First-principles data

AsCoLi (P4/nmm), substitutional Ga impurity at the Li site (GaLi), 25% Ga | WC | DOS within ~0.4 eV of EF 0.630 states/eV per atom | spin polarization around the Fermi energy 12.82 % | net spin magnetisation per cell 1.405 μB | max. atomic spin moment ms 0.329 μB
Co2FeNi (I-4m2), (100) slab, 5.2 Å film | EAM (force field) | surface energy 1.91 J/m^2
aluminum nitride, (001) thin film, about 10 Å thick, with B for the outermost Al | GGA-PBEsol | ⟨dNN⟩ 1.784 Å | thickness d from the bottommost to the topmost atom 7.752 Å | shortest interatomic distance between a substituted site and the remainder of the film 1.597 Å
MnFe (Pm-3m) | rSCAN | DOS within ~0.2 eV of EF 0.958 states/eV per atom | average vF 3.749 10⁵ m/s | spin polarization around the Fermi energy 51.05 % | max. atomic spin moment ms 1.819 μB
AsGa6P5 (C2), (100) slab, 17.6 Å film | GGA-PBEsol | VBM depth below vacuum 5.24 eV
AlAs3Ga3Sb (Cm), (010) slab, 4.1 Å film | GGA-PBEsol | surface energy 0.54 J/m^2
CdS3Sn (R-3), (11-20) slab, 9.9 Å film | GGA-PBEsol (remark: doubtful: it includes the strain energy of another functional's geometry) | surface energy 0.44 J/m^2
MgO8Sn6Zn, atomically thin sheet | GGA-PBEsol | E_f -1.39 eV atom⁻¹
SnCuO2 (P4mm), neutral Sn-on-Cu antisite, 32-atom cell, from the pure elements | optB88-vdW (remark: doubtful: it includes the strain energy of another functional's geometry) | formation enthalpy -1.76 eV
CoNi2S4 (I41/amd), neutral C at an interstitial site (C_{i}), 28-atom cell | GGA-PBEsol | maximum atomic displacement in the host lattice 1.238 Å
β-Si3N4 (P63/m), (0001) surface, 7.3 Å film | revPBE+D3 | surface energy 3.08 J/m^2; vs lab value: Si3N4 (phase not stated): mean surface energy = 1.8 J/m² (clean powder)
GeBi2Te4 (R-3m) | PET-MAD-S 1.6 (machine-learned potential) (remark: doubtful: it includes the strain energy of another functional's geometry) | E_f -0.21 eV atom⁻¹; vs lab value: formation enthalpy = -149.8 kJ/mol (powder, 298 K, EMF of concentration cells)